DFT results

1. chalcopyrite TlCuSe₂: RPBE volume per atom 29.0 Å³/atom [lab value: volume = 24.81 Å³/atom (diffraction)]
2. NbSi₅C₆ [P3m1]: r²SCAN+SOC volume per atom 11.0 Å³/atom
3. intermetallic WRh [Pm3̄m]: rev-vdW-DF2 volume per atom 15.1 Å³/atom
4. tantalum vanadium selenide TaVSe₅ [I4mm]: PET-MAD-S 1.6 (machine-learned potential) volume per atom 37.0 Å³/atom